First-principles data

Task: estimate the PET-OMat-S (machine-learned potential) result for Cd₃ZnSe₄ (Cmmm).
Answer: E_f -0.5 eV atom⁻¹

Task: estimate the TPSS result for Mn₂SbCl (P4mm) (remark: doubtful: it includes the strain energy of another functional's geometry).
Answer: E_f -0.1 eV atom⁻¹

Task: estimate the MACE-MPA-0 (machine-learned potential) result for rock-salt TiN (Fm-3m).
Answer: K0 242 GPa
Experimentally, it has a bulk modulus of 270 GPa (polycrystal, 298 K).

Q: What does SevenNet-l3i5+D3(BJ) (machine-learned potential) give for zinc metasilicate (ZnSiO₃) (R3m)?
A: The lowest zone-center optical phonon frequency (negative if imaginary) is 56.41 cm⁻¹.

Task: estimate the PBE result for CrTiVN₃ (P3m1) (remark: doubtful).
Answer: ρ 5.990 g/cm3, mean NN distance 2.033 Å, unit-cell edge length a 2.965 Å, unit-cell parameter c 14.04 Å and mean V-site bond distance (CN = 6) 2.079 Å

Q: What does rSCAN give for WReTe₄ (P6̄m2) (remark: doubtful: it includes the strain energy of another functional's geometry)?
A: The E_f is 0.0 eV atom⁻¹.

Task: estimate the r2SCAN+rVV10 result for Co4GeSi3 (Pm) (remark: doubtful: it includes the strain energy of another functional's geometry).
Answer: E_f -0.3 eV atom⁻¹

Q: What does PBE give for Fe₂Cu₅Al (Pbam)?
A: The largest local spin magnetic moment μ_spin is 2.380 μ_B.

Task: estimate the HSE06@PBE result for a sheet of Sb4Se3Te3 (+3% biaxial strain in its plane).
Answer: calculated band-gap energy 0.9 eV

Q: What does HSE06@PBE give for Ca₃GeS (Imma) (-1.5% uniaxial strain along [010])?
A: The calculated band-gap energy is 1.0 eV.

Q: What does revPBE give for HfZrRuN₃ (P2₁/m)?
A: The average volume per atom is 12 Å3/atom.

Q: What does rev-vdW-DF2 give for plumbous oxide (PbO) (Pmn2₁) (-0.75% biaxial strain in the (010) plane)?
A: The first-shell O bond distance (max.) is 2.432 Å and the out-of-plane strain ε⊥ for the (010) orientation is 0.552 %.

Task: estimate the PBE result for In₄Te₃S (Cmmm) (+1.6% biaxial strain in the (001) plane).
Answer: strain energy per atom 2.476 meV per atom and mean in-plane stress σ∥ (positive = tensile) 0.765 GPa

Q: What does r2SCAN+rVV10 give for Mn₂P₂S₃Se₃ (R3) (+1% biaxial strain in the (0001) plane, other dimensions held)?
A: The mean NN distance is 2.217 Å, the shortest Mn nearest-neighbour distance is 2.624 Å and the first-shell Mn bond distance (max.) is 2.726 Å.

Q: What does PBE+D3(BJ) give for aluminium trichloride (AlCl₃) (C2/m) (+2% biaxial strain in the (001) plane)?
A: The average volume per atom is 23 Å3/atom.
In experiments on unstrained AlCl3 (C2/m), the volume is 22.09 Å³/atom (diffraction).

Q: What does r2SCAN give for beta-tin-type InSb (I-4m2) (-0.8% biaxial strain in the (001) plane)?
A: The average volume per atom is 27 Å3/atom.
Experiment gives unstrained InSb (F-43m) a volume of 33.85 Å³/atom (diffraction).

Q: What does LDA give for Ruddlesden-Popper Ba₂ZrS₄ (-0.5% biaxial strain in the (001) plane)?
A: The calculated band-gap energy is 0.3 eV.

Q: What does PBEsol give for Fe₅PtNi₄ (P4/mmm)?
A: The unit-cell edge length a is 2.543 Å, the unit-cell parameter c is 17.62 Å, the ρ is 10.33 g/cm3, the mean NN distance is 2.489 Å, the shortest Fe nearest-neighbour distance is 2.482 Å and the first-shell Fe bond distance (max.) is 2.659 Å.

Q: What does vdW-DF-cx give for In5GaP6 (P-4m2) (+2% uniaxial strain along [001])?
A: The strain energy per atom is 1.863 meV per atom and the uniaxial stress (+ tensile, − compressive) is 1.213 GPa.

Task: estimate the PBEsol result for AgIn (P3m1).
Answer: average volume per atom 20 Å3/atom

Q: What does CHGNet 0.3.0+D3(BJ) (machine-learned potential) give for Cd₄ZnTe₅ (Imm2)?
A: The average volume per atom is 33 Å3/atom.

Q: What does r2SCAN give for WCrO₄ (P4̄2₁m)?
A: The magnetic moment is 0.0 μ_B/atom.

Task: estimate the PBE0@PBE result for wurtzite boron nitride (-3% biaxial strain in the (0001) plane).
Answer: calculated band-gap energy 6.9 eV
In experiments on unstrained BN (phase not stated), the band gap is 6.4 eV (300 K, indirect).

Task: estimate the HSE06 result for Cu₂FeSSe₂ (P3m1).
Answer: magnetic moment 0.3 μ_B/atom